Relaxed structures from a DFT study of K on Zr's site in PbZrO3 (Pbam)

They can include metastable forms and reference structures, such as a clean host or a free molecule. Learned potentials proposed many of the starting structures, and made any amorphous part.

A periodic cell (KO48Pb16Zr15, charge -3), relaxed in r2SCAN:
80
Lattice="-5.9157 0 8.2202 5.9157 0 8.2202 0 11.8259 0" pbc="T T T"
O -0.023 8.826 1.73
K 1.188 4.461 1.86
O 0.3 2.249 1.976
Zr -1.48 7.457 2.1
Zr 1.501 10.326 2.086
O -0.308 11.456 2.27
O -0.209 6.137 2.843
Pb 1.242 1.62 3.966
Pb -1.662 4.573 4.003
Pb 1.562 7.221 4.024
O -1.369 1.6 4.118
O -1.768 8.011 4.14
O 1.31 10.074 4.117
Pb -1.24 10.492 4.217
O 1.759 3.904 4.27
O -2.843 5.896 5.541
O 2.957 5.936 5.849
O 0.024 5.944 5.919
O -0.016 11.78 5.969
O 3.018 11.796 6.045
Zr 4.417 1.484 6.147
Zr -1.441 7.399 6.133
Zr 1.559 10.38 6.148
O -2.92 11.754 6.086
Zr -1.53 1.476 6.163
Zr 1.429 4.436 6.177
Zr -4.406 10.361 6.194
O 0.128 2.851 6.425
O -2.842 3.011 6.398
O -3.224 8.665 6.428
O 2.813 8.767 6.444
O -0.151 8.974 6.417
O 3.095 3.021 6.59
O -3.89 5.029 7.906
Pb 1.243 1.479 8.149
O -1.187 1.118 8.238
O 4.714 1.083 8.203
Pb -4.675 1.439 8.233
Pb 4.145 4.347 8.164
Pb -1.757 4.4 8.186
O 1.821 4.79 8.233
O 4.185 7.041 8.249
O -1.753 7.089 8.182
Pb 1.785 7.461 8.165
Pb -1.192 10.292 8.162
O -4.731 10.74 8.227
O 1.209 10.7 8.227
Pb -4.178 7.382 8.255
Pb 4.699 10.309 8.317
O -0.116 8.982 9.949
O 3.231 3.109 10.002
O -2.491 3.179 10.031
O 2.801 8.82 9.991
O -3.013 8.876 10.026
O 0.344 2.672 10.104
Zr -1.542 1.42 10.258
Zr 4.368 1.397 10.261
Zr 1.426 4.439 10.269
O -0.056 5.837 10.331
Zr -1.413 7.411 10.288
Zr 1.472 10.34 10.284
O -3.167 0.171 10.376
O 2.748 0.101 10.464
O 2.93 5.921 10.664
O -0.097 11.748 10.685
O -2.956 6.139 10.754
Pb -1.927 4.405 12.035
Pb 1.207 1.467 12.154
O -1.404 1.812 12.327
O 1.598 4.041 12.273
O -1.357 7.81 12.34
Pb 1.735 7.388 12.397
O 1.305 9.98 12.354
Pb -1.176 10.303 12.465
O 0.034 0.033 14.028
O 0.124 6.032 14.242
Zr 1.431 4.424 14.305
Zr -1.423 7.361 14.356
O -0.224 9.066 14.633
O 0.091 2.928 14.7

A periodic cell (KO48Pb16Zr15, charge -1), relaxed in r2SCAN with forces of up to 0.10 eV/Å left:
80
Lattice="-5.9157 0 8.2202 5.9157 0 8.2202 0 11.8259 0" pbc="T T T"
O -0.422 9.309 1.898
K 0.88 4.17 1.959
Zr 1.462 10.38 2.045
O 0.206 6.526 2.08
O 0.245 0.366 2.255
Pb 1.612 7.279 3.781
O -1.238 1.842 4.075
Pb -1.851 4.455 4.144
O -1.611 7.851 4.098
O 1.245 10.157 4.119
Pb 1.287 1.443 4.22
Pb -1.203 10.191 4.185
O 1.69 3.916 4.302
O -2.937 5.94 5.663
O 2.979 5.87 5.941
O -0.021 0.044 5.966
O -3.03 0.049 6.067
Zr -1.545 1.463 6.124
O -0.077 5.888 6.075
O 2.902 0.028 6.202
Zr 4.339 1.474 6.197
Zr 1.36 4.452 6.19
Zr -1.476 7.399 6.174
Zr 1.485 10.349 6.181
O -2.771 3.129 6.31
O -3.095 8.79 6.291
O -0.199 9.017 6.308
O 0.103 2.848 6.532
O 2.835 8.839 6.47
O 3.04 3.016 6.59
Pb -4.657 1.257 7.925
O -4.056 4.91 8.017
Pb 4.08 4.342 8.137
Pb -1.827 4.463 8.1
Pb 1.746 7.416 8.12
Pb 4.619 10.26 8.065
O -1.291 1.124 8.236
Pb 1.156 1.49 8.158
O -1.783 7.131 8.224
O 4.125 7.143 8.211
Pb -1.35 10.335 8.187
O 1.077 10.64 8.235
O -4.671 10.679 8.219
O 4.786 1.425 8.3
O 1.816 4.783 8.278
Pb -4.384 7.234 8.351
O 2.606 8.704 9.999
O 0.204 2.806 10.135
O 3.282 3.105 10.084
O -2.546 3.24 10.098
O -0.389 9.162 10.141
O -3.522 2.132 10.181
O -3.358 8.61 10.19
Zr 4.296 1.313 10.307
Zr -1.538 1.367 10.277
Zr 1.42 4.436 10.28
Zr -1.447 7.342 10.272
Zr 4.389 7.475 10.251
Zr 1.429 10.334 10.262
O 0.092 5.992 10.413
O -2.691 11.425 10.401
O 2.961 11.733 10.395
O 0.048 0.065 10.666
O 3.017 5.92 10.669
O -2.865 5.961 10.753
Pb -1.987 4.432 12.244
Pb -1.312 10.278 12.156
O 1.729 4.08 12.293
Pb 1.712 7.347 12.324
O -1.522 7.816 12.333
O 1.286 10.021 12.323
Pb 1.055 1.523 12.351
O -1.46 1.696 12.361
O 0.021 0.079 14.25
O 0.058 6.023 14.177
Zr 1.358 4.466 14.335
Zr -1.475 7.372 14.321
Zr 1.494 10.282 14.34
O 0.097 2.892 14.452
O -0.175 8.995 14.696

A periodic cell (KO48Pb16Zr15, charge +1), relaxed in r2SCAN with forces of up to 0.17 eV/Å left:
80
Lattice="-5.9157 0 8.2202 5.9157 0 8.2202 0 11.8259 0" pbc="T T T"
O -0.156 8.972 1.486
O 0.362 2.083 1.939
K 0.997 4.515 1.96
Zr 1.424 10.271 2.019
Zr -1.47 7.543 2.086
O -0.29 11.354 2.808
O 0.108 6.665 3.083
Pb 1.946 7.4 3.869
Pb 1.321 1.594 3.954
O -1.371 1.829 4.107
Pb -1.75 4.493 4.102
O -1.821 8.382 4.112
O 1.357 9.525 4.173
O 1.724 3.928 4.295
Pb -1.13 10.364 4.507
O -2.881 5.996 5.51
O 2.673 6.243 5.65
O -2.645 11.461 5.735
O 0.068 11.772 5.684
O 3.005 11.782 6.04
Zr -1.474 1.529 6.107
O -0.1 5.917 6.093
Zr 4.405 1.483 6.16
Zr 1.359 4.458 6.166
Zr -1.484 7.384 6.181
Zr -4.425 10.34 6.163
Zr 1.605 10.354 6.21
O -2.799 3.035 6.341
O -0.342 9.148 6.297
O -3.336 8.594 6.411
O 0.132 2.822 6.477
O 3.134 3.095 6.529
O 2.874 8.838 6.594
O -3.981 4.984 7.912
Pb 4.55 10.295 8.14
O -1.232 1.03 8.177
O 4.732 1.109 8.214
Pb -4.672 1.48 8.16
Pb -1.844 4.345 8.24
Pb 4.187 4.269 8.185
O 1.905 4.837 8.21
O 4.199 6.983 8.217
O -1.755 7.198 8.2
Pb -4.279 7.366 8.229
Pb 1.787 7.375 8.171
O 1.118 10.642 8.195
O -4.627 10.78 8.227
Pb 1.24 1.514 8.264
Pb -1.276 10.313 8.252
O 2.792 8.783 9.914
O 3.215 3.051 9.982
O 0.283 2.781 10.05
O -2.602 3.093 10.06
O -0.244 9.067 10.108
Zr -1.578 1.374 10.229
Zr -1.344 7.367 10.226
O -3.225 8.694 10.156
Zr 4.363 1.383 10.315
Zr 1.485 4.445 10.253
Zr 1.508 10.339 10.275
O 0.075 5.936 10.356
O 2.868 11.812 10.41
O -3.105 0.001 10.451
O -0.009 0 10.587
O 3.115 5.932 10.657
O -2.908 6.066 10.738
Pb -1.971 4.284 12.038
Pb 1.142 1.48 12.197
O -1.371 1.738 12.305
O 1.742 4.072 12.252
O -1.66 7.875 12.33
O 1.274 9.995 12.323
Pb -1.192 10.331 12.296
Pb 1.662 7.441 12.405
O 0.116 0.08 14.078
O 0.059 6.039 14.141
Zr 1.385 4.444 14.285
Zr -1.433 7.4 14.388
O 0.1 2.925 14.596
O -0.229 9.056 14.588

A periodic cell (KO48Pb16Zr15, charge +3), relaxed in r2SCAN with forces of up to 0.16 eV/Å left:
80
Lattice="-5.9157 0 8.2202 5.9157 0 8.2202 0 11.8259 0" pbc="T T T"
O -0.156 9.026 1.517
O 0.357 2.056 1.947
K 1.054 4.473 1.998
Zr 1.418 10.247 2.011
Zr -1.467 7.524 2.071
O -0.293 11.41 2.815
O 0.115 6.647 3.026
Pb 1.067 1.426 3.845
Pb 1.937 7.377 3.881
O -1.257 1.864 4.1
Pb -1.749 4.525 4.074
O -1.798 8.328 4.105
O 1.323 9.502 4.174
O 1.689 3.427 4.345
Pb -1.124 10.342 4.465
O 0.321 0.145 5.486
O -2.843 5.997 5.528
O 2.717 6.084 5.548
O -2.525 11.454 5.755
O -0.024 5.931 6.038
O 3.069 11.756 6.028
Zr -1.487 1.569 6.144
Zr 4.411 1.496 6.174
Zr 1.386 4.395 6.2
Zr -1.45 7.369 6.166
Zr -4.377 10.339 6.168
Zr 1.645 10.339 6.21
O -2.83 3.002 6.316
O -0.37 9.27 6.28
O -3.308 8.596 6.394
O 0.076 2.862 6.588
O 3.158 3.105 6.565
O 2.855 8.789 6.553
O -3.972 4.989 7.915
Pb -4.662 1.479 8.105
Pb 4.551 10.291 8.116
O -1.303 1.002 8.197
O 4.731 1.126 8.249
Pb 4.2 4.298 8.207
Pb -1.809 4.386 8.245
O 1.858 4.807 8.199
O 4.201 6.991 8.199
O -1.708 7.22 8.187
Pb -4.238 7.339 8.208
Pb 1.787 7.363 8.232
O 1.123 10.652 8.166
Pb 1.202 1.494 8.307
Pb -1.287 10.282 8.282
O -4.493 10.792 8.253
O 2.817 8.812 9.898
O -2.558 3.122 10.046
O 3.171 3.053 9.988
O 0.239 2.762 10.087
O -0.183 9.018 10.117
Zr -1.349 7.365 10.239
O -3.16 8.763 10.159
Zr -1.612 1.397 10.281
Zr 4.281 1.395 10.269
Zr 1.455 4.434 10.267
Zr 1.49 10.329 10.273
O 2.837 0.011 10.431
O 0.03 5.892 10.379
O 3.079 5.948 10.627
O -0.069 11.797 10.554
O -2.913 6.068 10.737
O -3.355 0.218 10.82
Pb -1.938 4.276 12.054
Pb 1.129 1.478 12.206
O -1.31 1.762 12.333
O 1.728 4.08 12.259
O -1.664 7.89 12.338
O 1.303 10.038 12.336
Pb 1.682 7.44 12.422
Pb -1.169 10.314 12.352
O 0.068 6.039 14.14
O 0.171 0.107 14.16
Zr 1.391 4.454 14.293
Zr -1.419 7.387 14.366
O 0.104 2.941 14.631
O -0.206 9.058 14.591

A periodic cell (KO48Pb16Zr15, charge -2, atomic moments summing to 0.9 μB), relaxed in r2SCAN:
80
Lattice="-5.9157 0 8.2202 5.9157 0 8.2202 0 11.8259 0" pbc="T T T"
O -0.007 8.828 1.694
K 1.134 4.461 1.857
O 0.317 2.189 1.963
Zr -1.486 7.484 2.074
O -0.358 11.418 2.4
O -0.238 6.18 2.892
Pb 1.258 1.621 3.97
Pb -1.675 4.57 3.996
Pb 1.56 7.204 4.036
O -1.371 1.663 4.112
O -1.71 8.173 4.146
O 1.3 10.016 4.126
O 1.741 3.923 4.264
Pb -1.142 10.45 4.292
O -2.819 5.937 5.51
O 2.987 5.898 5.879
O -0.038 11.733 5.872
O 0.038 5.958 5.953
O -2.853 11.672 5.971
O 3.024 11.775 6.05
Zr -1.535 1.489 6.144
Zr 4.416 1.477 6.154
Zr 1.42 4.426 6.179
Zr -1.44 7.396 6.175
Zr -4.406 10.346 6.193
Zr 1.589 10.349 6.17
O 0.129 2.82 6.415
O -2.849 3.001 6.386
O -3.242 8.644 6.435
O -0.164 8.993 6.416
O 2.818 8.745 6.456
O 3.074 2.992 6.59
O -3.883 5.022 7.897
Pb 4.132 4.351 8.132
O -1.197 1.1 8.216
O 4.721 1.065 8.217
Pb -4.669 1.438 8.228
Pb 1.251 1.494 8.184
Pb -1.759 4.383 8.21
O 1.813 4.785 8.238
O -1.742 7.094 8.188
Pb 1.771 7.433 8.191
Pb -1.201 10.283 8.194
O 1.195 10.718 8.213
O -4.733 10.765 8.242
O 4.21 7.038 8.253
Pb -4.191 7.356 8.257
Pb 4.687 10.295 8.287
O -0.1 8.966 9.933
O 3.238 3.124 10.004
O -2.519 3.16 10.027
O 2.813 8.838 9.969
O -2.993 8.883 10.038
O 0.331 2.681 10.102
Zr -1.554 1.408 10.25
Zr 4.343 1.409 10.277
Zr 1.429 4.445 10.273
O -0.05 5.84 10.341
Zr -1.41 7.402 10.303
Zr -4.397 10.294 10.304
Zr 1.475 10.342 10.285
O -3.179 0.156 10.384
O 2.731 0.118 10.454
O 2.919 5.962 10.666
O -2.963 6.132 10.73
O -0.11 11.737 10.67
Pb -1.941 4.39 12.024
Pb 1.192 1.462 12.16
O -1.413 1.789 12.326
O 1.622 4.05 12.273
O -1.348 7.801 12.345
Pb 1.68 7.389 12.415
O 1.29 9.978 12.351
Pb -1.177 10.314 12.459
O 0.05 0.036 14.037
O 0.163 6.059 14.224
Zr 1.429 4.417 14.298
Zr -1.423 7.349 14.359
O -0.226 9.067 14.639
O 0.076 2.945 14.689

A periodic cell (KO48Pb16Zr15, charge +2, atomic moments summing to 0.9 μB), relaxed in r2SCAN with forces of up to 0.19 eV/Å left:
80
Lattice="-5.9157 0 8.2202 5.9157 0 8.2202 0 11.8259 0" pbc="T T T"
O -0.165 8.991 1.489
O 0.377 2.047 1.958
K 1.017 4.495 1.961
Zr 1.416 10.264 2.014
Zr -1.473 7.536 2.079
O -0.298 11.373 2.811
O 0.109 6.652 3.056
Pb 1.197 1.531 3.919
Pb 1.936 7.399 3.866
O -1.307 1.86 4.101
Pb -1.748 4.515 4.091
O -1.81 8.369 4.105
O 1.33 9.512 4.172
O 1.697 3.729 4.301
Pb -1.132 10.361 4.487
O -2.871 6.004 5.518
O 0.16 0.035 5.579
O 2.683 6.172 5.59
O -2.598 11.462 5.74
O 3.002 11.796 6.019
Zr -1.488 1.552 6.118
O -0.073 5.932 6.065
Zr 4.397 1.494 6.159
Zr 1.36 4.446 6.188
Zr -1.474 7.389 6.171
Zr -4.413 10.338 6.157
Zr 1.616 10.348 6.207
O -2.819 3.025 6.333
O -0.369 9.221 6.29
O -3.328 8.597 6.401
O 0.104 2.847 6.523
O 3.135 3.105 6.545
O 2.863 8.822 6.572
O -3.981 4.992 7.908
Pb -4.672 1.468 8.126
Pb 4.558 10.286 8.124
O -1.264 1.014 8.176
O 4.731 1.133 8.237
Pb 4.188 4.282 8.193
Pb -1.835 4.368 8.241
O 1.881 4.829 8.204
O 4.187 6.983 8.207
O -1.74 7.218 8.192
Pb -4.275 7.363 8.217
Pb 1.786 7.375 8.202
O 1.112 10.649 8.18
O -4.587 10.783 8.233
Pb 1.217 1.511 8.273
Pb -1.295 10.296 8.269
O 2.796 8.797 9.906
O -2.588 3.111 10.047
O 3.198 3.052 9.987
O 0.266 2.774 10.065
O -0.228 9.053 10.113
Zr -1.601 1.384 10.239
Zr -1.349 7.365 10.229
O -3.212 8.714 10.16
Zr 4.318 1.382 10.302
Zr 1.471 4.442 10.259
Zr 1.494 10.339 10.271
O 0.055 5.922 10.363
O 2.852 11.824 10.434
O -3.206 0.085 10.579
O 3.097 5.939 10.643
O -0.039 11.817 10.577
O -2.917 6.063 10.739
Pb -1.961 4.271 12.045
Pb 1.124 1.485 12.193
O -1.359 1.752 12.313
O 1.734 4.08 12.253
O -1.67 7.879 12.329
O 1.278 10.013 12.326
Pb -1.194 10.331 12.302
Pb 1.663 7.445 12.407
O 0.125 0.09 14.118
O 0.057 6.04 14.133
Zr 1.379 4.448 14.285
Zr -1.436 7.393 14.375
O 0.093 2.933 14.609
O -0.221 9.049 14.591

A periodic cell (KO48Pb16Zr15, charge +1), relaxed in r2SCAN with forces of up to 0.22 eV/Å left:
80
Lattice="-5.9157 0 8.2202 5.9157 0 8.2202 0 11.8259 0" pbc="T T T"
K 1.082 4.448 1.811
O 0.02 8.77 1.772
O 0.376 2.079 1.975
Zr 1.504 10.259 2.113
O -0.496 11.437 2.736
O -0.52 5.916 3.055
Pb -1.96 4.476 3.744
Pb 1.417 1.635 3.946
O -1.429 2.347 4.121
Pb 1.538 7.121 4.093
O -1.624 8.342 4.13
O 1.708 4.017 4.246
O 1.299 9.951 4.165
Pb -1.027 10.363 4.499
O -2.616 5.737 5.395
O -2.639 11.49 5.646
O 0.051 0.042 5.714
O 3.031 5.892 5.896
Zr -1.48 1.553 6.133
O 0.16 6.08 6.067
Zr -1.436 7.362 6.149
O 3.106 11.721 6.101
Zr 1.407 4.417 6.172
Zr -4.393 10.328 6.159
Zr 1.652 10.361 6.197
O -3.324 8.511 6.308
O -0.285 9.132 6.327
O -2.942 2.893 6.48
O 0.085 2.867 6.479
O 2.824 8.73 6.452
O 3.047 2.968 6.559
O -3.878 5.088 7.84
Pb 4.161 4.381 8.044
O -1.743 7.193 8.147
O -1.249 1.085 8.161
Pb -4.609 1.399 8.223
Pb 1.27 1.46 8.176
Pb -1.77 4.373 8.214
O 1.819 4.77 8.236
Pb -4.225 7.365 8.215
Pb 1.761 7.385 8.196
Pb 4.684 10.255 8.176
O -4.687 10.71 8.244
O 1.187 10.716 8.196
O 4.665 1.096 8.268
O 4.274 7.062 8.277
Pb -1.226 10.257 8.307
O -0.049 8.933 9.93
O 2.862 8.857 9.946
O -2.549 3.136 10.01
O 0.33 2.664 10.093
O 3.376 3.281 10.084
O -2.946 8.959 10.103
Zr -1.567 1.387 10.227
Zr 1.329 4.467 10.188
Zr 4.383 1.404 10.27
O -0.129 5.811 10.313
Zr -1.448 7.418 10.291
Zr 4.384 7.51 10.319
Zr 1.506 10.352 10.271
O -3.219 0.159 10.39
O 2.683 0.214 10.461
O 2.801 6.004 10.636
O -0.133 11.701 10.597
O -2.994 6.145 10.704
Pb -1.969 4.389 11.989
Pb 1.201 1.42 12.111
O 1.744 4.017 12.23
O -1.451 1.723 12.316
O -1.306 7.79 12.34
O 1.254 9.97 12.324
Pb 1.523 7.436 12.447
Pb -1.192 10.298 12.411
O 0.133 0.055 14.11
O 0.226 6.082 14.175
Zr 1.44 4.375 14.296
Zr -1.472 1.489 14.366
Zr -1.416 7.332 14.361
O -0.207 9.08 14.611
O 0.047 2.976 14.685

A periodic cell (KO48Pb16Zr15, atomic moments summing to 0.9 μB), relaxed in r2SCAN with forces of up to 0.17 eV/Å left:
80
Lattice="-5.9157 0 8.2202 5.9157 0 8.2202 0 11.8259 0" pbc="T T T"
O -0.117 2.581 1.363
O -0.411 9.231 1.754
K 1.099 4.512 2.147
Zr -1.489 7.424 2.117
O 0.137 11.8 2.595
O 0.298 6.777 2.835
Pb 2.027 7.441 3.839
Pb -1.316 10.386 4.05
O -1.366 1.781 4.104
O -1.843 7.884 4.144
O 1.442 9.554 4.146
Pb 1.295 1.466 4.215
Pb -1.787 4.445 4.282
O 1.909 3.938 4.406
O -2.97 5.898 5.692
O 2.604 6.402 5.723
O 0.047 11.79 5.742
O 2.861 0.049 5.823
O -0.151 5.795 6.013
O -2.866 11.736 6.003
Zr -1.439 7.364 6.14
Zr -1.503 1.445 6.163
Zr 4.374 1.407 6.157
Zr 1.384 4.447 6.228
Zr 1.499 10.329 6.166
Zr -4.358 10.352 6.172
O 0.202 2.789 6.44
O -2.778 3.04 6.381
O -3.2 8.655 6.42
O -0.131 8.929 6.411
O 3.181 3.003 6.66
O 3.014 9.023 6.684
O -4.059 4.912 8.015
Pb 1.759 7.382 8.134
Pb 4.657 10.239 8.136
O 4.66 0.704 8.166
O -1.187 1.028 8.21
Pb -4.666 1.544 8.175
O 1.863 4.854 8.23
O -1.765 7.12 8.225
O 4.215 7.053 8.243
Pb -4.193 7.353 8.241
Pb -1.241 10.277 8.171
O -4.659 10.626 8.246
O 1.161 10.645 8.207
Pb 1.305 1.55 8.274
Pb 4.266 4.215 8.328
Pb -1.875 4.339 8.27
O 3.028 2.862 9.91
O 0.202 2.842 10.014
O -2.635 3.023 10.091
O -3.23 8.627 10.138
O 2.66 8.592 10.068
O -0.285 9.13 10.112
Zr -1.484 1.389 10.238
Zr -1.299 7.358 10.217
Zr -4.404 10.355 10.247
Zr 4.403 1.372 10.319
Zr 1.497 4.41 10.268
Zr 1.527 10.315 10.256
O 0.182 6.007 10.355
O 3.139 11.537 10.396
O -2.865 11.686 10.476
O 0.157 0.06 10.648
O 3.234 5.72 10.608
O -2.792 6.029 10.788
Pb -1.872 4.247 12.047
O -1.307 1.742 12.34
O 1.688 4.049 12.298
O 1.384 9.959 12.34
Pb -1.188 10.343 12.27
Pb 1.168 1.464 12.359
Pb 1.747 7.462 12.401
O -1.628 7.888 12.35
O 0.069 11.821 14.045
O -0.062 5.922 14.217
Zr 1.358 4.45 14.35
Zr -1.416 7.4 14.422
O -0.157 8.999 14.649
O 0.154 2.781 14.675

A periodic cell (KO48Pb16Zr15, charge -1), relaxed in r2SCAN with forces of up to 0.18 eV/Å left:
80
Lattice="-5.9157 0 8.2202 5.9157 0 8.2202 0 11.8259 0" pbc="T T T"
O -0.013 8.846 1.661
K 1.069 4.45 1.875
O 0.321 2.105 1.998
Zr -1.508 7.522 2.106
Zr 1.483 10.266 2.118
O -0.499 11.337 2.662
O -0.261 6.238 2.958
Pb 1.302 1.617 3.996
Pb -1.693 4.563 3.982
O -1.427 1.761 4.132
Pb 1.567 7.193 4.06
O -1.69 8.396 4.147
O 1.288 9.967 4.178
O 1.717 3.968 4.29
Pb -1.044 10.406 4.511
O -2.797 5.968 5.496
O -2.649 11.439 5.757
O 0.051 11.817 5.795
O 3.022 5.859 5.949
O 0.064 6.024 6.013
Zr -1.509 1.519 6.141
O 3.078 11.734 6.1
Zr 4.432 1.479 6.185
Zr 1.4 4.433 6.207
Zr -1.475 7.399 6.195
Zr -4.421 10.325 6.2
Zr 1.635 10.356 6.229
O -0.291 9.141 6.341
O 0.079 2.845 6.443
O -2.887 2.965 6.413
O -3.314 8.586 6.431
O 2.803 8.725 6.488
O 3.039 2.957 6.619
O -3.89 5.028 7.911
Pb 4.12 4.337 8.13
O -1.258 1.065 8.216
Pb 1.251 1.482 8.242
O -1.726 7.165 8.195
O 1.148 10.704 8.221
O 4.729 1.046 8.258
Pb -4.673 1.425 8.256
Pb -1.781 4.366 8.257
O 1.799 4.785 8.264
O 4.224 7.061 8.285
Pb -4.225 7.341 8.28
Pb 1.779 7.382 8.251
Pb -1.256 10.28 8.291
Pb 4.653 10.268 8.261
O -4.702 10.773 8.263
O 2.815 8.875 9.937
O -2.559 3.146 10.048
O 3.233 3.121 10.027
O -0.123 8.974 9.985
O 0.301 2.687 10.118
O -3.01 8.901 10.117
Zr -1.592 1.388 10.265
Zr 4.317 1.389 10.331
Zr 1.425 4.445 10.295
Zr -1.423 7.386 10.325
Zr 1.466 10.336 10.305
O -3.226 0.15 10.423
O 2.648 0.17 10.411
O -0.055 5.843 10.36
O 2.902 6 10.661
O -2.973 6.117 10.711
O -0.148 11.731 10.659
Pb -1.963 4.373 12.036
Pb 1.179 1.459 12.141
O -1.44 1.764 12.348
O 1.633 4.066 12.293
O -1.353 7.784 12.373
O 1.245 9.977 12.359
Pb -1.193 10.283 12.439
Pb 1.577 7.371 12.472
O 0.122 0.077 14.087
O 0.197 6.093 14.236
Zr 1.424 4.401 14.319
Zr -1.439 7.33 14.392
O -0.233 9.085 14.643
O 0.038 2.983 14.713

A periodic cell (KO96Pb32Zr31, charge -3), relaxed in r2SCAN:
160
Lattice="0 11.8259 -8.2202 0 -11.8259 -8.2202 -11.8314 0 -8.2202" pbc="T T T"
O -11.515 2.21 -22.718
O -9.023 0.099 -22.548
Pb -10.579 1.64 -20.72
O -10.526 -1.778 -20.565
O -10.113 3.902 -20.399
O -5.88 0.02 -18.868
O -11.76 -5.856 -18.78
O -8.8 -0.083 -18.571
Zr -10.292 -1.464 -18.515
Zr -7.454 1.477 -18.514
Zr -10.403 4.453 -18.481
O -9.112 -3.165 -18.325
O -6.147 -2.764 -18.322
O -11.694 -8.921 -18.248
O -11.705 2.861 -18.181
O -5.775 2.853 -18.248
O -8.749 3.004 -18.086
O -9.822 -6.773 -16.767
Pb -10.578 -10.396 -16.452
Pb -7.668 -7.415 -16.467
O -7.673 -4.707 -16.485
Pb -10.045 -4.423 -16.461
Pb -7.141 -1.534 -16.468
O -4.722 -1.111 -16.464
O -1.221 1.117 -16.478
Pb -10.598 1.527 -16.471
Pb -4.687 1.512 -16.473
Pb -7.635 4.388 -16.472
O -7.663 7.061 -16.455
Pb -10.065 7.47 -16.46
O -10.635 -1.176 -16.442
O -7.053 1.099 -16.446
O -10.038 4.824 -16.434
O -3.074 -3.05 -14.657
O -6.039 -2.822 -14.725
O -11.61 2.812 -14.672
O -5.675 2.785 -14.651
O -8.639 3.115 -14.686
O -2.711 3.113 -14.668
O -9.007 8.787 -14.692
O -8.435 -8.688 -14.65
K -10.675 -7.369 -14.597
O -8.966 -2.987 -14.604
Zr -4.49 -7.381 -14.418
Zr -7.322 -4.42 -14.367
Zr -10.291 -1.471 -14.391
Zr -4.405 -1.488 -14.393
Zr -1.56 1.426 -14.394
Zr -7.437 1.46 -14.412
Zr -10.398 4.445 -14.418
Zr -4.464 4.445 -14.378
Zr -7.32 7.389 -14.417
Zr -10.329 10.329 -14.383
O -5.921 -5.936 -14.329
O -5.923 5.885 -14.291
O -0.312 -0.406 -14.185
O -3.087 0.041 -14.227
O -8.934 0.083 -14.249
O -2.984 -5.901 -14.028
O -5.965 -0.047 -14.008
O -11.825 0.051 -14.024
O -2.977 5.936 -13.97
O -8.883 5.954 -14.034
O -8.842 -5.715 -13.914
Pb -7.877 -7.442 -12.636
Pb -10.26 -4.592 -12.458
Pb -4.758 -10.341 -12.433
Pb -1.782 -7.375 -12.4
O -1.619 -4.074 -12.353
Pb -10.628 1.424 -12.387
Pb -4.744 1.464 -12.368
O -7.237 1.822 -12.364
O -10.129 4.04 -12.405
O -4.368 4.052 -12.36
Pb -7.673 4.448 -12.415
Pb -1.625 4.67 -12.403
O -7.467 7.819 -12.38
O -7.321 -10.07 -12.343
O -4.272 -7.727 -12.342
Pb -4.13 -4.439 -12.283
O -7.226 -4.009 -12.329
O -4.605 -1.885 -12.336
O -10.511 -1.76 -12.338
Pb -7.108 -1.469 -12.328
Pb -1.226 -1.408 -12.253
O -1.321 1.668 -12.334
Pb -10.036 7.36 -12.33
Pb -4.163 7.422 -12.298
O -4.594 9.99 -12.341
Pb -7.062 10.342 -12.244
O -8.789 5.934 -10.892
O -5.923 -0.03 -10.695
O -11.793 0.058 -10.658
O -2.914 5.879 -10.741
O -8.892 -5.881 -10.635
O -2.91 -5.945 -10.625
O -0.07 -0.093 -10.496
O -8.856 -0.002 -10.457
O -0.037 5.92 -10.536
O -5.822 -5.835 -10.359
O -2.988 0.015 -10.422
Zr -10.384 4.433 -10.36
O -5.856 5.947 -10.426
Zr -4.513 -7.385 -10.315
Zr -7.362 -4.469 -10.34
Zr -1.392 -4.458 -10.291
Zr -10.295 -1.475 -10.306
Zr -4.396 -1.466 -10.28
Zr -7.443 1.473 -10.309
Zr -1.519 1.488 -10.3
Zr -4.462 4.422 -10.33
Zr -7.322 7.366 -10.322
Zr -1.452 7.441 -10.277
Zr -4.362 10.389 -10.283
O -3.153 -3.114 -10.071
O -5.698 2.792 -10.094
O -8.669 3.087 -10.103
O -0.159 8.998 -10.064
O -2.803 -8.754 -10.015
O -8.961 -2.996 -9.982
O -0.172 -2.849 -10.035
O -2.805 3.058 -10.001
O -3.219 8.694 -9.991
O -6.063 -2.838 -9.936
Pb -1.807 -7.457 -8.32
Pb -4.233 -4.396 -8.293
Pb -7.177 -1.6 -8.275
Pb -1.182 -1.457 -8.315
O -7.058 1.151 -8.259
Pb -4.655 1.517 -8.282
Pb -1.728 4.381 -8.255
O -4.107 -7.049 -8.238
O -1.716 -4.775 -8.217
O -10.658 -1.087 -8.246
O -4.709 -1.063 -8.238
O -1.223 1.131 -8.213
O -4.127 4.764 -8.245
O -1.799 7.012 -8.247
Pb -4.195 7.426 -8.181
Pb -1.204 10.344 -8.075
O -0.026 8.784 -6.564
O -3.215 -3.065 -6.451
O -6.067 -2.838 -6.509
O -2.703 3.153 -6.396
O -0.228 -2.724 -6.346
O -5.6 2.714 -6.327
Zr -1.507 -4.321 -6.172
Zr -4.411 -1.446 -6.195
Zr -7.441 1.415 -6.218
Zr -1.526 1.475 -6.179
Zr -1.416 7.362 -6.173
O -3.002 0.055 -5.986
O -0.063 5.82 -5.988
O -5.944 -0.038 -5.773
O -0.178 -5.591 -5.454
O -1.826 -3.881 -4.062
Pb -1.181 -1.416 -4.124
O -1.325 1.869 -4.127
O -2.914 -0.022 -2.264
Zr -1.506 1.475 -2.079
